First-principles data

[r2SCAN+SOC] tetragonal intermetallic AgRu7 [P4/mmm, tetragonal], lattice parameters set to AgCu7 values: density of states within about 0.2 eV of the Fermi level = 0.812 states/eV per atom
[r2SCAN+SOC] trigonal intermetallic TiNbMo4 [P-3m1, trigonal]: volume = 16.0 Å³/atom
[hybrid DFT (HSE06)] orthorhombic cadmium tin oxide CdSnO3 [Cmcm, orthorhombic], lattice parameters set to SrSnO3 values: calculated band gap = 1.71 eV; vs observed: unstrained CdSnO3 (Pnma): optical gap 3.0 eV (at an unstated temperature)
[DFT (PBEsol)] trigonal Al5GaPAs5 [P3m1, trigonal]: elastic constant C13 = 36.29 GPa, elastic constant C33 = 153.0 GPa, elastic constant C44 = 32.31 GPa, Poisson's ratio (Hill average) = 0.272, Vickers hardness (empirical estimate) = 6.024 GPa, longitudinal speed of sound in a polycrystal = 5.809 km/s